According to revPBE, Ba3TaTi2O9 (P4/mmm, #123) (-3% uniaxial strain along [100]) has a maximum local spin moment of 0.126 Bohr magnetons.

At the PBE+D3(BJ) level, InGa3P4 (R3m, #160) shows a formation energy per atom of -0.4 eV per atom.

According to DFT (PBE), SnCdTeSe (P1) (on the lattice of SnGeTeSe) has a density of states N(E) averaged over approximately EF ± 0.2 eV of 0.215 states/eV per atom.

In experiments on unstrained MnO2 (P42/mnm), the volume is 9.21 Å³/atom (diffraction). According to MACE-MPA-0 (machine-learned potential), MnO2 (Pnnm, #58) (+1% uniaxial strain along [001]) (remark: doubtful) has an average volume per atom of 10 Å³/atom.

According to MACE-MPA-0 (machine-learned potential), TiNi5 (F-43m, #216) has an average volume per atom of 12 Å³/atom.

At the DFT (PBE) level, YGaAlN3 (Cm, #8) (+1.5% uniaxial strain along [100]) shows an orientationally averaged effective hole mass (harmonic average) of 1.291 m_0, an E(ε) − E(0) of 1.430 meV per atom and a tension-positive uniaxial stress of 2.415 GPa.

According to DFT (PBEsol), Mg3ZnO4 (P4/mmm, #123) (remark: without LO-TO splitting) has a highest Γ-point phonon frequency of 602 cm^-1.

Experimentally, Nb2SnO6 (C2/c) at ambient pressure has a volume of 12.87 Å³/atom (diffraction). At the PET-MAD-S 1.6 (machine-learned potential) level, Nb2SnO6 (P-3m1, #164) (at 4 GPa) shows an average volume per atom of 11 Å³/atom.

At the BLYP level, In5AlN6 (Cm, #8) shows a formation energy per atom of -0.2 eV per atom.

At the DFT (PBEsol) level, a two-dimensional structure of GeSb2SeTe3 (remark: doubtful: the gap is so narrow that the bands may be inverted) shows a conduction-band effective mass of 0.09 m_0.

According to DFT-LDA, CoRuGeSi (P4mm, #99) has an average volume per atom of 12 Å³/atom.

According to DFT (PBE), Na2Bi2S3Te (Cm) (+1.6% uniaxial strain along [100], other dimensions held) has an avg. NN distance rNN of 2.871 Å, a minimum distance from S to its nearest neighbors of 2.797 Å and a longest S bond length in the first coordination shell of 3.331 Å.

According to PBE+U, GdCoSn (Pnma, #62) has a lattice parameter a of 7.152 Å, a b lattice parameter of 4.467 Å and a unit cell dimension c of 7.739 Å.

According to MACE-MPA-0 (machine-learned potential), Fe3PtCo4 (P4/mmm, #123) (remark: without LO-TO splitting) has a highest Γ-point phonon frequency of 259 cm^-1.

At the DFT-LDA level, BiAlO3 (I4/mcm, #140) (on the lattice of InAlO3) shows an orientationally averaged effective hole mass (harmonic average) of 1.069 m_0.

At the DFT (PBE) level, Al4AsPSb2 (Pm, #6) (at 4.5 GPa) (remark: without LO-TO splitting) shows a highest Γ-point phonon frequency of 427 cm^-1.